r2SCAN predicts that orthorhombic CdP2 (ε_[010] = -1.5%, uniaxial) has a calculated smallest direct gap of 1.971 eV. In experiments on unstrained CdP2 (P43212), the band gap is 2.02 eV (single crystal, 293 K). HSE06 predicts that MgScIrPb (F-43m) has a calculated smallest direct gap of 0.669 eV. revTPSS predicts that CaO2 (C2/c) (-4.5% biaxial strain in the (001) plane) has a calculated smallest direct gap of 3.291 eV. PBEsol gives KCsAsH (No. 156) a calculated smallest direct gap of 1.155 eV.